{"formula": "strontium manganese arsenide (SrMn2As2)", "sg": "I4/mmm, tetragonal", "xc": "r²SCAN", "largest local moment [μB]": 3.88, "saturation magnetisation μ_0M_s [T]": 0.00, "ferromagnetic stabilization energy relative to the lowest competing magnetic order [meV per magnetic atom]": -444, "observed": "SrMn2As2 (P-3m1): ordered moment = 3.6 μB (for Mn, give or take 0.2, at 5 K, by neutron diffraction, on a single crystal)"}
{"formula": "intermetallic SrScBi", "sg": "I4/mmm, tetragonal", "xc": "r2SCAN+rVV10", "remark": "the magnetic order is undecided", "largest local moment [μB]": 0.55, "saturation magnetisation μ_0M_s [T]": 0.10, "abs((N_↑ − N_↓)/(N_↑ + N_↓)) at EF [%]": 56, "ferromagnetic stabilization energy relative to the lowest competing magnetic order [meV per magnetic atom]": 2.7}
{"formula": "intermetallic Y3Al4", "sg": "Immm, orthorhombic", "xc": "r²SCAN", "remark": "the magnetic order is undecided", "largest local moment [μB]": 0.19, "saturation magnetisation μ_0M_s [T]": 0.07, "abs((N_↑ − N_↓)/(N_↑ + N_↓)) at EF [%]": 22, "ferromagnetic stabilization energy relative to the lowest competing magnetic order [meV per magnetic atom]": 1}
{"formula": "intermetallic FeGa2Al6", "sg": "P-62m, hexagonal", "xc": "r²SCAN", "largest local moment [μB]": 0.93, "saturation magnetisation μ_0M_s [T]": 0.00, "abs((N_↑ − N_↓)/(N_↑ + N_↓)) at EF [%]": 0.00, "ferromagnetic stabilization energy relative to the lowest competing magnetic order [meV per magnetic atom]": -18}
{"formula": "europium ruthenium oxide (Eu5Ru2O12)", "sg": "C2/m, monoclinic", "xc": "r²SCAN", "largest local moment [μB]": 6.01, "saturation magnetisation μ_0M_s [T]": 0.00, "ferromagnetic stabilization energy relative to the lowest competing magnetic order [meV per magnetic atom]": -2}
{"formula": "Eu (europium)", "sg": "Cmme, orthorhombic", "xc": "r²SCAN", "largest local moment [μB]": 7.28, "saturation magnetisation μ_0M_s [T]": 0.00, "abs((N_↑ − N_↓)/(N_↑ + N_↓)) at EF [%]": 0.00, "ferromagnetic stabilization energy relative to the lowest competing magnetic order [meV per magnetic atom]": -56, "observed": "Eu (bcc, Im-3m): ordered moment = 5.9 μB (for Eu, neutron diffraction)"}
{"formula": "uranium zirconium nitride (UZr2N3)", "sg": "Pnma, orthorhombic", "xc": "r²SCAN", "largest local moment [μB]": 1.10, "saturation magnetisation μ_0M_s [T]": 0.00, "abs((N_↑ − N_↓)/(N_↑ + N_↓)) at EF [%]": 0.00, "ferromagnetic stabilization energy relative to the lowest competing magnetic order [meV per magnetic atom]": -19}
{"formula": "Pb3Fe2Te2O12", "sg": "Cc, monoclinic", "xc": "r2SCAN+U", "largest local moment [μB]": 3.99, "saturation magnetisation μ_0M_s [T]": 0.00, "ferromagnetic stabilization energy relative to the lowest competing magnetic order [meV per magnetic atom]": -41}
{"formula": "rubidium nickel oxide (Rb2NiO2)", "sg": "I4/mmm, tetragonal", "xc": "r2SCAN+U", "largest local moment [μB]": 1.35, "saturation magnetisation μ_0M_s [T]": 0.00, "ferromagnetic stabilization energy relative to the lowest competing magnetic order [meV per magnetic atom]": -4}
{"formula": "gadolinium copper sulfide (GdCuS2)", "sg": "P2_1/c, monoclinic", "xc": "HSE06", "remark": "the magnetic order is undecided", "largest local moment [μB]": 6.99, "saturation magnetisation μ_0M_s [T]": 0.00, "ferromagnetic stabilization energy relative to the lowest competing magnetic order [meV per magnetic atom]": 0.0}
{"formula": "orthorhombic La2CoO4", "sg": "Cmce, orthorhombic", "xc": "PBE0", "largest local moment [μB]": 2.52, "saturation magnetisation μ_0M_s [T]": 0.00, "ferromagnetic stabilization energy relative to the lowest competing magnetic order [meV per magnetic atom]": -65, "observed": "ordered moment = 2.9 μB (for Co)"}
{"formula": "In8Cr(PF6)7F6", "sg": "P1, triclinic", "xc": "r²SCAN", "remark": "the magnetic order is undecided", "largest local moment [μB]": 2.30, "saturation magnetisation μ_0M_s [T]": 0.01, "ferromagnetic stabilization energy relative to the lowest competing magnetic order [meV per magnetic atom]": 0.0}
{"formula": "intermetallic Co13Pd2", "sg": "P-1, triclinic", "xc": "r²SCAN", "largest local moment [μB]": 2.09, "saturation magnetisation μ_0M_s [T]": 1.74, "abs((N_↑ − N_↓)/(N_↑ + N_↓)) at EF [%]": 68, "ferromagnetic stabilization energy relative to the lowest competing magnetic order [meV per magnetic atom]": 68}
{"formula": "full-Heusler Rh2MnGe", "xc": "r²SCAN", "largest local moment [μB]": 3.88, "saturation magnetisation μ_0M_s [T]": 1.06, "abs((N_↑ − N_↓)/(N_↑ + N_↓)) at EF [%]": 85, "ferromagnetic stabilization energy relative to the lowest competing magnetic order [meV per magnetic atom]": 152, "observed": "saturation moment per atom = 1.16 μB (L2_1 Heusler)"}
{"formula": "Hf2Co2Zn", "sg": "P4/mbm", "xc": "r²SCAN", "largest local moment [μB]": 1.11, "saturation magnetisation μ_0M_s [T]": 0.00, "abs((N_↑ − N_↓)/(N_↑ + N_↓)) at EF [%]": 0.00, "ferromagnetic stabilization energy relative to the lowest competing magnetic order [meV per magnetic atom]": -8}
{"formula": "Bi4Ge5IrO18", "sg": "Pm, monoclinic", "xc": "r²SCAN", "remark": "the magnetic order is undecided", "largest local moment [μB]": 0.37, "saturation magnetisation μ_0M_s [T]": 0.03, "ferromagnetic stabilization energy relative to the lowest competing magnetic order [meV per magnetic atom]": 0.0}
{"formula": "cerium silver telluride (CeAg3Te3)", "sg": "R-3, rhombohedral", "xc": "r2SCAN+rVV10", "remark": "the magnetic order is undecided", "largest local moment [μB]": 1.06, "saturation magnetisation μ_0M_s [T]": 0.00}
{"formula": "Cd3Zn12RuSe16", "sg": "I-42m", "xc": "r2SCANh", "largest local moment [μB]": 1.33, "saturation magnetisation μ_0M_s [T]": 0.03}
{"formula": "cerium tin antimonide (Ce4SnSb2)", "sg": "I-42d, tetragonal", "xc": "r2SCAN+rVV10", "largest local moment [μB]": 1.22, "saturation magnetisation μ_0M_s [T]": 0.32, "abs((N_↑ − N_↓)/(N_↑ + N_↓)) at EF [%]": 98, "ferromagnetic stabilization energy relative to the lowest competing magnetic order [meV per magnetic atom]": 27}
{"formula": "lanthanum gadolinium oxide (La2GdO3)", "sg": "P-3m1, trigonal", "xc": "r2SCAN+rVV10", "largest local moment [μB]": 6.89, "saturation magnetisation μ_0M_s [T]": 0.00, "abs((N_↑ − N_↓)/(N_↑ + N_↓)) at EF [%]": 0.00, "ferromagnetic stabilization energy relative to the lowest competing magnetic order [meV per magnetic atom]": -12}
{"formula": "Y7TiNb8O32", "sg": "C2", "xc": "r2SCANh", "remark": "the magnetic order is undecided", "largest local moment [μB]": 0.78, "saturation magnetisation μ_0M_s [T]": 0.02}
{"formula": "lanthanum zirconium oxide (LaZr15O32)", "sg": "P1, triclinic", "xc": "PBE0", "remark": "the magnetic order is undecided", "largest local moment [μB]": 0.75, "saturation magnetisation μ_0M_s [T]": 0.02}
{"formula": "Cr2Co21B6", "sg": "Fm-3m", "xc": "r²SCAN", "largest local moment [μB]": 2.50, "saturation magnetisation μ_0M_s [T]": 0.98, "abs((N_↑ − N_↓)/(N_↑ + N_↓)) at EF [%]": 55, "ferromagnetic stabilization energy relative to the lowest competing magnetic order [meV per magnetic atom]": -7}
{"formula": "Dy2FeC4", "sg": "Ibam", "xc": "r²SCAN", "remark": "4f moments left out", "largest local moment [μB]": 0.56, "saturation magnetisation μ_0M_s [T]": 0.00, "abs((N_↑ − N_↓)/(N_↑ + N_↓)) at EF [%]": 0.00, "ferromagnetic stabilization energy relative to the lowest competing magnetic order [meV per magnetic atom]": -162}
{"formula": "chromium titanium telluride (CrTiTe4)", "sg": "C2/m, monoclinic", "xc": "r2SCAN+rVV10", "remark": "the magnetic order is undecided", "largest local moment [μB]": 2.96, "saturation magnetisation μ_0M_s [T]": 0.19, "abs((N_↑ − N_↓)/(N_↑ + N_↓)) at EF [%]": 34, "ferromagnetic stabilization energy relative to the lowest competing magnetic order [meV per magnetic atom]": 1}
{"formula": "intermetallic CeNi4In", "sg": "F-43m, cubic", "xc": "r²SCAN", "remark": "the magnetic order is undecided", "largest local moment [μB]": 0.15, "saturation magnetisation μ_0M_s [T]": 0.05, "abs((N_↑ − N_↓)/(N_↑ + N_↓)) at EF [%]": 5, "ferromagnetic stabilization energy relative to the lowest competing magnetic order [meV per magnetic atom]": 1}
{"formula": "VOCl", "sg": "Pmmn", "xc": "r²SCAN", "largest local moment [μB]": 1.49, "saturation magnetisation μ_0M_s [T]": 0.00, "ferromagnetic stabilization energy relative to the lowest competing magnetic order [meV per magnetic atom]": -17, "observed": "ordered moment = 1.48 μB (orthorhombic, for V, 4 K)"}
{"formula": "potassium vanadium oxide (K3V3O8)", "sg": "P-3m1, trigonal", "xc": "r2SCAN+U+rVV10", "largest local moment [μB]": 1.47, "saturation magnetisation μ_0M_s [T]": 0.00, "ferromagnetic stabilization energy relative to the lowest competing magnetic order [meV per magnetic atom]": -5}
{"formula": "magnesium iridium oxide (MgIrO4)", "sg": "P2_1/c, monoclinic", "xc": "PBEsol", "largest local moment [μB]": 0.29, "saturation magnetisation μ_0M_s [T]": 0.00, "abs((N_↑ − N_↓)/(N_↑ + N_↓)) at EF [%]": 0.00, "ferromagnetic stabilization energy relative to the lowest competing magnetic order [meV per magnetic atom]": -9}
{"formula": "magnesium titanium oxide (MgTi2O4)", "sg": "I4_1/a, tetragonal", "xc": "r2SCAN+U", "largest local moment [μB]": 0.66, "saturation magnetisation μ_0M_s [T]": 0.00, "ferromagnetic stabilization energy relative to the lowest competing magnetic order [meV per magnetic atom]": -10}
{"formula": "ScTa2O6", "sg": "P321", "xc": "r²SCAN", "largest local moment [μB]": 0.21, "saturation magnetisation μ_0M_s [T]": 0.11, "abs((N_↑ − N_↓)/(N_↑ + N_↓)) at EF [%]": 62, "ferromagnetic stabilization energy relative to the lowest competing magnetic order [meV per magnetic atom]": 5}
{"formula": "europium palladium germanide (Eu2PdGe)", "sg": "Amm2, orthorhombic", "xc": "r2SCAN+rVV10", "largest local moment [μB]": 6.80, "saturation magnetisation μ_0M_s [T]": 1.62, "abs((N_↑ − N_↓)/(N_↑ + N_↓)) at EF [%]": 62, "ferromagnetic stabilization energy relative to the lowest competing magnetic order [meV per magnetic atom]": 16}